Simulation summary

Ag2AuRhS4 in Pbam, (100) face
functional: r2SCAN
surface energy: 0.53 J/m2

ScAl2MoO6 in R-3m
functional: r2SCAN+U
density: 4.61 g/cm³
energy above competing phases: 50 meV/atom

BaB3C12N3H in P-6, spin-orbit: if heavy
functional: r2SCAN
resistivity at 300 K of a square wire 8 nm wide in r2SCAN, with any correction for spin-orbit coupling: 14.7 μΩ cm

SrLa2O2(O2)2 in C2/m
functional: r2SCAN
density: 5.52 g/cm³
energy above competing phases: 9 meV/atom
cohesive energy: 5.75 eV/atom

Cu3InS4 in I-42m
functional: r2SCAN+rVV10
formation energy: -0.47 eV/atom

MgZn4Be3Te8 in P1
functional: r2SCAN
magnetic moment: 0.00 μB/atom

SnGe2O6 in Pbcn
functional: r2SCAN
lattice thermal conductivity in its best direction at 300 K by the Boltzmann equation in r2SCAN: 17.28 W/(m K)

Al2GeSe in Pmc2_1
functional: r2SCAN+rVV10
shear modulus: 35 GPa
Young's modulus: 88 GPa

LuScTe2Se2 in C2/c
functional: r2SCAN
density: 6.43 g/cm³
energy above competing phases: 95 meV/atom
cohesive energy: 4.44 eV/atom

rock-salt ZrS in Fm-3m
functional: r2SCAN
formation energy: -1.56 eV/atom

CuBSe2 in Pna2_1
functional: HSE06
magnetic moment: 0.00 μB/atom

BaC2O5 in Pc
functional: HSE06
electronic permittivity: 2.43
lowest optical vibration at Γ: 59 cm⁻¹
highest vibration at Γ, with the longitudinal shift: 1844 cm⁻¹

Lu2Y2C3 in I2_13, temperature: 600, bands: hse06, carriers: holes, doping: 19
functional: perturbation theory (r2SCAN)
electronic permittivity, as AMSET was given it: 13.7

Mg7Si8O22(O2) in C2/m
functional: r2SCAN, of the electrons alone, at long wavelengths
birefringence: 0.022
refractive index: 1.589

Ni2Ga2Ge2O9 in P-3c1
functional: r2SCAN+U
bulk modulus: 228 GPa

Na4Ag2O in I4/mmm
functional: r2SCAN
volume: 17.9 Å³/atom

TlAuSe2 in I-42d
functional: r2SCAN+rVV10
volume: 28.4 Å³/atom

Na6Cu3Ti2GeO12 in C2/m
functional: r2SCAN+U
volume: 10.5 Å³/atom

MgAl2GeN4 in Pmn21, temperature: 300
functional: r2SCAN+rVV10
lattice thermal conductivity along c at 300 K by the Boltzmann equation in r2SCAN: 92.95 W/(m K)

BaPbFeNbO6 in Aem2
functional: r2SCAN+U
density: 7.38 g/cm³
energy above competing phases: 20 meV/atom

Lu2ZrO5 in Cmc21
functional: r2SCAN0
calculated least direct gap: 7.04 eV
density: 7.30 g/cm³
energy above competing phases: 38 meV/atom

NdAsSe in P2_1/m
functional: r2SCAN+rVV10
remark: 4f moments left out
magnetic moment: 0.00 μB/atom

HfSn2O6 in P4_2/mnm, temperature: 300
functional: Boltzmann equation in PET-MAD, on a structure that the potential relaxed and DFT didn't
share of the lattice thermal conductivity that is tunnelling between modes at 300 K by the Boltzmann equation in a learned potential: 1.44 %
share of the heat-carrying phonons' scattering that is by four-phonon collisions at 300 K by the Boltzmann equation in a learned potential: 3.5 %
free path beyond which half of the heat is carried at 300 K by the Boltzmann equation in a learned potential: 84.1 nm
lattice thermal conductivity along a at 300 K by the Boltzmann equation in a learned potential: 24.77 W/(m K)
lattice thermal conductivity along b at 300 K by the Boltzmann equation in a learned potential: 24.77 W/(m K)
lattice thermal conductivity along c at 300 K by the Boltzmann equation in a learned potential: 26.79 W/(m K)

BaMg2Si2O7 in C2/c
functional: r2SCAN
volume: 13.2 Å³/atom
expt.: volume 13.19 Å³/atom (diffraction)

LaSb3Te7Se2 in R3m
functional: r2SCAN
magnetic moment: 0.00 μB/atom

3R-AgGaO2
functional: fully quasi-harmonic phonons in HSE06 (with r2SCAN's k-mesh correction)
mean linear thermal expansion at 300 K in the full quasi-harmonic approximation by HSE06: 8.6 10⁻⁶/K

CaYNbVO6 in Pc, gap: own, wavelength: 589, thickness: 30
functional: r2SCAN+U with independent particles and r2SCAN+U's gap, where absorption reaches 1 per μm
photon energy at which absorption reaches 1 per μm: 1.25 eV

K2Ge2Se3 in C2/m
functional: r2SCAN+rVV10
magnetic moment: 0.00 μB/atom

MgNi4As2 in P4_2/mnm
functional: r2SCAN
magnetic moment: 0.00 μB/atom

CsAuZn2 in R3m, spin-orbit: if heavy
functional: the Boltzmann equation for a metal (r2SCAN, scaled by Ziman's formula, with PBEsol's spin-orbit correction)
phonon-limited resistivity at 77 K by Ziman's formula in r2SCAN, with any correction for spin-orbit coupling: 5.48 μΩ cm

Ba3Zn7O10 in Pmmm
functional: r2SCAN, of the electrons alone, at long wavelengths
birefringence: 0.018
refractive index: 2.137

Ca3As2O6 in P-1
functional: r2SCAN
magnetic moment: 0.00 μB/atom